DFT results

1. FePdPt2 (P4/mmm), +1.5% [110] uniaxial strain, lateral dimensions fixed: hybrid DFT (HSE06) average DOS within approximately ±0.2 eV of the Fermi level 0.417 states/eV per atom, largest local magnetic moment (spin contribution) 3.845 μ_B, total energy per atom referenced to zero strain 3.627 meV atom⁻¹, uniaxial stress (tension positive) 5.050 GPa
2. ordered SrHg2Al0.5In0.5Si (C2): vdW-DF-C09 average DOS within approximately ±0.2 eV of the Fermi level 0.241 states/eV per atom
3. B35 FeGe, uniaxial strain ε = -1.2% along [1-100]: hybrid DFT (HSE06) average DOS within approximately ±0.2 eV of the Fermi level 0.302 states/eV per atom, electron spin polarization in an energy window around EF -8.81 %, largest local magnetic moment (spin contribution) 2.909 μ_B, total energy per atom referenced to zero strain 1.305 meV atom⁻¹, uniaxial stress (tension positive) -2.349 GPa [observed: unstrained FeGe (B35-type hexagonal kagome (CoSn type), P6/mmm): ordered moment = 1.5 μB (single crystal, for Fe, neutron scattering)]
4. Cu2HgTiSe2Te2 (Fmm2): AM05 average DOS within approximately ±0.2 eV of the Fermi level 0.124 states/eV per atom
5. TaPd2Cu (I4/mmm): WC average DOS within approximately ±0.2 eV of the Fermi level 0.520 states/eV per atom, mean carrier speed at the Fermi energy 2.740 10⁵ m/s
6. AgInSb2 (Pmm2): v2-sregTM average DOS within approximately ±0.2 eV of the Fermi level 0.515 states/eV per atom, mean carrier speed at the Fermi energy 7.782 10⁵ m/s
7. TaPd2P2 (P-3m1), keeping the ZrPd2P2 lattice: DFT-PBEsol average DOS within approximately ±0.2 eV of the Fermi level 0.523 states/eV per atom, direction-averaged Drude plasma frequency 4.805 eV, ħω_p,ab 4.617 eV, c-axis unscreened plasma energy 5.159 eV, direction-averaged ρλ 11.93 10⁻¹⁶ Ω m², in-plane ρλ product 12.60 10⁻¹⁶ Ω m²
8. V5RhSi2 (P-4m2): r2SCAN+SOC average DOS within approximately ±0.2 eV of the Fermi level 0.661 states/eV per atom